Simulation summary

TaNbCN(11-20) surface (P3m1), 6.0 Å thin film; DFT (r2SCAN); N(E) within ~0.2 eV of E_F 0.473 states/eV per atom
wurtzite InP (P63mc); DFT (r2SCAN); mean atomic volume 25.8 Å³ per atom; vs experimental value: InP (F-43m): volume 25.41 Å³/atom (diffraction)
2H-stannic sulfide, free-standing 2D crystal, 4-layer-thick film; PBE+D3; ionization potential (IP) 6.82 eV; vs experimental value: SnS2 (P-3m1): ionisation energy 6.44 eV (single crystal, 300 K, slight surface contamination, possible band bending, XPS)
TiTaCo6 (P4/mmm), neutral Ta_Ti defect, simulation box of 32 atoms; DFT-LDA; N(E) within ~0.4 eV of E_F 1.129 states/eV per atom
calcite CaCO3 (R-3c), Cu substituting for Ca, 16.7% Cu; DFT (PBEsol); a-axis length 4.927 Å; c-axis lattice parameter 16.60 Å; average distance from the dopant site to its 6 nearest neighbors 2.145 Å; atomic volume change ΔΩ/Ω_0 -4.899 %
TiZrCN (P4/mmm); SevenNet-0 (machine-learned potential); C44 101.3 GPa; Poisson's ratio from the Hill-averaged bulk and shear moduli 0.274; longitudinal sound velocity v_l (polycrystalline) 8.486 km/s; polycrystalline shear wave velocity 4.735 km/s; elastic Debye temperature θ_D 695.2 K; vs experimental value: TiZrCN (alloy, Fm-3m): Poisson's ratio 0.21 (sound velocity)
ordered In0.5Al0.5Sb(11-20) surface (R3m), 9.1 Å thin film; DFT (PBE); ionization potential (IP) 4.75 eV
TiTaSiGe (Pmmn), (100) surface, 7.2 Å film; DFT (PBEsol); calculated band gap 0.00 eV
Zr2VN3(10-10) surface (P-3m1), 8.1 Å thin film; DFT-LDA (remark: doubtful: it includes the strain energy of another functional's geometry); surface energy 2.83 J/m²
MgSnSb2 (R3m); DFT (PBEsol); N(E) within ~0.4 eV of E_F 0.221 states/eV per atom
NiAg (R-3m), In_Ag defect, 1 in every 16 substituted; SevenNet-l3i5 (machine-learned potential); substitution energy -0.74 eV
WIrO4(001) surface (P2_1/c), 7.8 Å thin film; DFT (PBEsol); surface energy 1.41 J/m²
ScInN2 (C2/m); SevenNet-l3i5 (machine-learned potential); modulus of rigidity (Hill average) 93.01 GPa; modulus of elasticity (Hill average) 237.9 GPa
RbLuO2 (R-3m), neutral Lu vacancy, 28-atom cell, from the pure elements; MACE-MPA-0 (machine-learned potential); formation energy 12.81 eV
PbSi2Ge2C5 (R3m); GFN1-xTB (tight binding); mean atomic volume 12.8 Å³ per atom
TaNbRu3Co3 (P4mm); DFT-LDA; N(E) within ~0.4 eV of E_F 1.152 states/eV per atom
TiCoNiAl (P4mm), W_Ti defect, 12.5% W doping; DFT (PBE) (remark: doubtful); c-axis lattice parameter 6.313 Å
ordered NiAs0.5Sb0.5 (P-6m2), neutral As_i defect, 32-atom host supercell, chemical potentials taken from the elemental phases; PET-OMAD-S (machine-learned potential); formation energy 2.57 eV
ordered Mg0.75Cd0.125Zn0.125O (P2/m), neutral V_Mg defect (site 4 of 4), simulation box of 32 atoms; DFT (r2SCAN); average displacement of first-nearest-neighbor atoms away from the defect site 0.110 Å; max. displacement of host atoms 0.126 Å
Hf2CN(110) surface (P4/mmm), 6.9 Å thin film; DFT (PBE); N(E) within ~0.2 eV of E_F 0.239 states/eV per atom
B2NP(11-20) surface (R3m), 8.7 Å thin film; DFT (PBEsol) (remark: doubtful: the gap is so narrow that the bands may be crossed or inverted); calculated band gap 0.11 eV
Ta5NbN6 (Pm), neutral Nb_Ta defect (site 5 of 5), simulation box of 24 atoms; r2SCAN+rVV10; N(E) within ~0.4 eV of E_F 0.103 states/eV per atom
ordered InSe0.5S0.5 (P-3m1), free-standing 2D crystal, 1L; r2SCAN+D3(BJ) (remark: doubtful); ionization potential (IP) 6.57 eV
Sr2ZrRuO6 (I4/m), neutral O vacancy (4-fold site), 30-atom cell; DFT (PBEsol); electron spin polarization in an energy window around E_F -68.51 %